Computed values

With PBE, we obtain for Ni2GaAs [Pmn21] (+2% uniaxial strain along [010]) an atomic volume of 13.9 A^3/atom.

Calculations on PbPdCo2O4 [#10] (+1.5% uniaxial strain along [010]) with PBEsol yield an atomic volume of 11.4 A^3/atom.

With PBEsol, we obtain for TaInSe2 [P-6m2] a density of 8.177 g/cc, an average nearest-neighbor distance of 2.668 Å, a unit-cell parameter a of 3.393 Å, a lattice constant c of 9.242 Å and a mean bond length between the In site and its 2 nearest neighbours of 2.953 Å.

Calculations on CsSnIBr2 [#123] (-1% uniaxial strain along [110]) with PBEsol yield a strain-induced change in total energy of 0.308 meV atom⁻¹ and a uniaxial stress (tension positive) of -0.211 GPa.

With PW91, we obtain for AlN [F-43m] an atomic volume of 10.7 A^3/atom. Experiment gives AlN (P63mc) a volume of 10.43 Å³/atom (diffraction).

With MACE-MPA-0 (machine-learned potential), we obtain for Ni4Au3Ag2Sn3 [#164] a lowest optical-branch frequency at the BZ center (negative for an imaginary mode) of 32.11 1/cm.

Calculations on tetragonal PbTiO3 [P4mm] (at 5 GPa) with PBEsol yield an atomic volume of 11.9 A^3/atom. When PbTiO3 (P4mm) at ambient pressure is measured, the volume is 12.66 Å³/atom (90 K, diffraction).

Calculations on ZrVN2 [#123] with MACE-MPA-0 (machine-learned potential) (remark: not the ground state) yield an elastic modulus C44 of 82.00 GPa, a Poisson's ratio (Hill) of 0.309, a polycrystalline longitudinal sound velocity of 7.447 km/s, a polycrystalline shear wave velocity of 3.916 km/s and a θD from the mean sound velocity of 590.6 K.

Calculations on Li2SrSnS4 [#121] (at 2 GPa) with GW (G0W0@PBEsol) yield a calculated Eg^dir of 3.921 eV. Measurements on Li2SrSnS4 (I-42m) at ambient pressure find a band gap of 3.1 eV (powder, optical absorption edge).

Calculations on PbHgSe2 [#156] with HSE06@PBE yield a calculated band gap of 0.91 eV.

With PET-OMat-S (machine-learned potential), we obtain for Zr2TaCo3 [#8] a bulk elastic modulus of 149 GPa.

With PBE, we obtain for CoPtAl2 [#123] a density of states within about 0.2 eV of the Fermi energy of 0.332 states/eV per atom, an avg. Fermi velocity vF of 6.675 10⁵ m/s, a spin polarization near the Fermi level of 22.71 % and a largest atomic spin magnetic moment of 0.781 Bohr magnetons.

With r²SCAN+rVV10, we obtain for WPtSe4 [#10] a unit-cell parameter a of 5.687 Å, a lattice parameter b of 3.545 Å, a lattice constant c of 6.491 Å, a density of 8.820 g/cc, an average nearest-neighbor distance of 2.527 Å and a conventional unit-cell parameter β of 91.60 degrees.

Calculations on ordered GeTe0.5Se0.5 [#160] (-1% biaxial strain in the (0001) plane) with PBEsol yield a conduction-band effective mass of 0.41 m_e.

Calculations on wurtzite aluminum antimonide (+1.5% biaxial strain in the (0001) plane) with HSE06@PBE yield a calculated Eg^dir of 1.395 eV. Experiment gives unstrained AlSb (F-43m) a smallest direct gap of 2.22 eV (300 K).

Calculations on ordered Si0.625Ge0.375 [#215] (+2.4% biaxial strain in the (111) plane) with GFN1-xTB (tight binding) yield an atomic volume of 23.6 A^3/atom.